DFT results

compound; space group; method; incompressibility [GPa]; lab value
Ta4Ni2N; Fd-3m; r²SCAN; 260; -
CuMgInTe3; C2221; r²SCAN+rVV10; 47; -
wurtzite BP; -; r²SCAN; 170; BP (zinc blende, F-43m): bulk modulus = 173 GPa (elastic measurements)
thorutite (ThTi2O6); -; r²SCAN+rVV10; 164; -